First-principles data

At the MACE-MPA-0+D3(BJ) (machine-learned potential) level, ordered InP₀.₄As₀.₆ (R3m) shows an E_f of -0.18 eV per atom.

According to DFT-PBEsol, the O₂Zr (010) surface (Pnma) (film thickness 6.8 Å) has a specific surface energy of 1.52 J m⁻². Experiment gives O2Zr (monoclinic, P21/c) a mean surface energy of 3.4 J/m² (surface enthalpy, anhydrous surface, averaged over facets, calorimetry on nanoparticles).

According to DFT-PBE, the ordered Ga₀.₅Al₀.₅Sb (11-20) surface (R3m) (film thickness 13.2 Å) has a conduction band minimum below the vacuum level of 3.98 eV.

At the DFT (LDA) level, a sheet of YCI (C2/m) (1 layer) shows a workfunction of 4.67 eV.

According to DFT-PBE, the C₄Cr₃Nb (100) surface (C2/m) (film thickness 9.6 Å) has a net magnetization of 0.49 μ_B/atom.

At the DFT-PBEsol level, a neutral V_{Ti} center in ordered Hf₀.₅Ti₀.₅N (P4/mmm) (32-site supercell) shows an average outward displacement of the defect's nearest neighbors of 0.091 Å and a maximum host-atom displacement Δr_max of 0.095 Å.

According to PBE+D3(BJ), In₃SSe₂ (Cm) has a mean spacing of neighbouring layers of 8.203 Å.

According to DFT-PBE, NiSe₂Zn (R-3m) has a bulk modulus K of 83 GPa.

At the PET-OMat-S (machine-learned potential) level, a neutral V_{Mg} center in Li₃Mg₂ (P-1) (35-atom supercell, Li-rich conditions) shows a defect formation enthalpy ΔHf of 0.59 eV.

At the DFT-PBE level, the (010) surface of TiVSi2 (Cmmm) (4.2 Å film) shows a workfunction of 3.92 eV.

At the r2SCAN+rVV10 level, the tetragonal BaO₂ (001) surface (film thickness 13.7 Å) shows a conduction band minimum below the vacuum level of 1.94 eV.

According to DFT-r2SCAN, a neutral V_{Sc} center (site 2 of 3) in InN₆Sc₅ (P2/m) (24-site supercell) (remark: doubtful: the moment doesn't fit the electron count, so bands are partly filled on this k-mesh) has a net spin magnetization integrated over the cell of 2.822 μB and a maximum atom-resolved spin moment of 0.459 μB.

According to PET-OMat-S+D3(BJ) (machine-learned potential), a Hf_{Ti} center (5-fold site) in O₉Pb₃Ti₂Zr (Pm) (1 out of 4) has a substitution energy of -1.33 eV.

According to PBE+D3(BJ), a neutral V_{S} center (site 1 of 7) in ordered WS₁.₇₅Se₀.₂₅ (Pm) (24-site supercell) has a calculated largest Eg near the Fermi energy of 0.359 eV and a calculated energy separation between the highest filled and lowest empty states of 0.359 eV.

At the DFT-PBEsol level, CHf₂N (P4/mmm) shows a unit-cell parameter a of 3.217 Å, a unit cell dimension c of 4.547 Å, a density of 13.52 g/cm³, an average nearest-neighbor distance ⟨dNN⟩ of 2.273 Å and a smallest interatomic separation of 2.273 Å.

According to GFN1-xTB (tight binding), Mo₂ReSe₈W (Imm2) (remark: doubtful: it relaxed to a cell whose proportions differ from the given one's by over 8%) has a bulk modulus K of 43 GPa.

According to r2SCAN+D4, Li substituting for Mg in MgZn3O4 (P3m1) (1 in 4) has a calculated largest Eg near the Fermi energy of 1.909 eV and a calculated energy separation between the highest filled and lowest empty states of 0.000 eV. Experimentally, MgZn3O4 (alloy, P63mc) has a band gap of 3.83 eV (film, optical absorption).

According to PET-OMat-S+D3(BJ) (machine-learned potential), Sc substituting for Mo (site 3 of 3) in WMo3S7Te (P3m1) (1 in 9) has a substitution energy of -0.60 eV.

At the PET-OMAD-S (machine-learned potential) level, N₃ScTi₂ (Immm) shows a cell volume per atom of 9.8 Å³ per atom.

According to DFT-PBE, the (100) surface of rutile CrO2 (P42/mnm) (8.9 Å film) has a DOS near EF (about ±0.2 eV) of 0.384 states/eV per atom, a spin polarization near the Fermi level of 100 % and a maximum atom-resolved spin moment of 2.250 μB.

According to DFT-PBE, the NbW (010) surface (Cmmm) (film thickness 13.7 Å) has a workfunction of 4.58 eV.

According to DFT-r2SCAN, ordered Sn₀.₅Ge₀.₂₅Si₀.₂₅ (R3m) has a unit-cell parameter a of 4.290 Å and a unit cell dimension c of 42.05 Å.

According to PBE+D3(BJ), the ordered AlP₀.₅As₀.₅ (11-20) surface (P3m1) (film thickness 9.9 Å) has a calculated electronic band gap of 1.67 eV.

According to DFT-PBE, a (001)-oriented film of Ge₂Si₄Ta₃ (approximately 13 Å in thickness, {0001}-oriented in the parent hexagonal frame, platinum in place of the outermost silicon) has a DOS near EF (about ±0.2 eV) of 0.580 states/eV per atom.